Simulation summary

When GaAlSb2 in P3m1 (-1% biaxial strain in the (11-20) plane) is calculated with MACE-MPA-0 (machine-learned potential), the strain energy is 1.798 meV/atom and the direction-averaged in-plane stress σip (positive for tension) is -0.969 GPa.

When ordered In0.4Ga0.6Sb in R3m, no. 160 (+1% biaxial strain in the (0001) plane) is calculated with DFT (PBE), the lattice parameter a is 4.563 Å, the c-axis lattice parameter is 55.05 Å, the crystallographic density Dx is 5.258 g/cm3, the mean nearest-neighbor separation is 2.736 Å, the shortest bond length from Ga to its first coordination sphere is 2.693 Å and the longest Ga bond length in the first coordination shell is 2.762 Å.

When Ge2SeSO6 in Pm, no. 6 is calculated with DFT (PBEsol), the E_f is -1.06 eV per atom.

When lithium disilicate in Ccc2, no. 37 (+2% biaxial strain in the (001) plane) is calculated with HSE06@PBE, the theoretical energy gap is 6.99 eV.

We ran DFT (PBEsol) on NaLaScNbO6 in C2/m, no. 12 (+1% uniaxial strain along [100]) (remark: doubtful) and found that its harmonic mean of the directional hole effective masses is 2.747 m_0.

When ordered Si0.5Ge0.5 in Imm2, no. 44 is calculated with DFT (r2SCAN), the E_f is 0.01 eV per atom.

When PtPdGe2 in P21/m (-1.5% uniaxial strain along [010]) is calculated with DFT (PBEsol), the lattice parameter a is 5.771 Å, the b-axis lattice constant is 3.590 Å, the c-axis lattice parameter is 6.165 Å, the crystallographic density Dx is 11.62 g/cm3, the mean nearest-neighbor separation is 2.489 Å and the shortest bond length from Pd to its first coordination sphere is 2.483 Å.

We ran DFT-LDA on gold and found that its cell volume per atom is 16.8 Å^3/atom. When Au (Fm-3m) is measured, the volume is 16.96 Å³/atom (diffraction).

When alpha-gallium(III) oxide (-2.4% biaxial strain in the (0001) plane) is calculated with DFT (PBEsol), the static k value is 13.7. When Ga2O3 (alpha, corundum, R-3c) is measured, the static permittivity is 18.01 (film, along c, 300 K, infrared ellipsometry with LST relation).

We ran PBE+U on Ca2GdIn2P4 in Pnnm, no. 58 and found that its lattice parameter a is 6.456 Å, its b-axis lattice constant is 15.89 Å and its c-axis lattice parameter is 4.227 Å.

We ran SevenNet-l3i5 (machine-learned potential) on half-Heusler TaFeSb and found that its G_Hill is 58.79 GPa, its E_VRH is 158.9 GPa, its elastic constant C11 is 276.1 GPa, its elastic constant C12 is 129.8 GPa, its elastic constant C44 is 50.79 GPa and its ν_VRH is 0.352.

When SbGa2P3 in Imm2 is calculated with PET-OMat-S (machine-learned potential), the cell volume per atom is 22.7 Å^3/atom.

When RbKCo2F6 in P4/mmm is calculated with PBE+U, the lattice parameter a is 5.877 Å and the c-axis lattice parameter is 4.134 Å.

When HfSi5N8 in I-4 is calculated with PET-MAD-S 1.6 (machine-learned potential) (remark: doubtful: the cell is unstable against strain in DFT), the G_Hill is 92.48 GPa, the E_VRH is 245.8 GPa, the elastic constant C11 is 309.2 GPa, the elastic constant C12 is 246.7 GPa, the elastic constant C13 is 190.0 GPa and the elastic constant C33 is 295.5 GPa.

When Hf2Zr2N3 in R3m is calculated with MACE-MPA-0 (machine-learned potential), the elastic constant C44 is 63.45 GPa, the ν_VRH is 0.317, the polycrystalline P-wave velocity is 5.751 km s⁻¹, the polycrystalline shear wave velocity is 2.980 km s⁻¹ and the Debye temperature from elastic constants is 416.0 K.

We ran PBE+U on K3GdAs2S8 in C2/c, no. 15 and found that its theoretical E_CBM − E_VBM over the mesh k-points only (may exceed the true Eg, taken as 0 if below 0.1 eV) is 1.75 eV.

We ran RPBE on TaVZr2Si4 in Pmmm, no. 47 (at 2.5 GPa) and found that its density of states N(E) averaged over approximately EF ± 0.2 eV is 0.466 states/eV per atom.

We ran MACE-MPA-0 (machine-learned potential) on RuCo6Ni in Pm, no. 6 and found that its G_Hill is 110.6 GPa and its E_VRH is 282.0 GPa.

We ran DFT-LDA on galena (lead(II) sulfide) and found that its cell volume per atom is 25.1 Å^3/atom. Experiment gives it a volume of 26.15 Å³/atom (diffraction).

When chalcopyrite lithium aluminum telluride is calculated with DFT (r2SCAN), the crystallographic density Dx is 3.986 g/cm3, the mean nearest-neighbor separation is 2.664 Å, the lattice parameter a is 6.380 Å, the c-axis lattice parameter is 11.84 Å and the mean Al-site bond distance (CN = 4) is 2.628 Å. In the lab, it shows a = 6.351, c = 11.691 Å.

When ordered TiMo0.5W0.5Si4 in C222, no. 21 is calculated with WC (remark: doubtful: it includes the strain energy of another functional's geometry), the E_f is -0.53 eV per atom.

When Zr3AlC2 MAX phase is calculated with PET-OMat-S (machine-learned potential), the E_f is -0.80 eV per atom.

We ran DFT (r2SCAN) on GaAl2N3 in Cm (Cm order with 39% unlike pairs) and found that its theoretical Eg (direct) is 3.832 eV. Experimentally, GaAl2N3 (alloy, P63mc) has a band gap of 4.87 eV (film, optical transmittance and reflectance).

When chromium orthovanadate-III is calculated with DFT-LDA, the cell volume per atom is 11.0 Å^3/atom. Measurements on it find a volume of 11.38 Å³/atom (diffraction).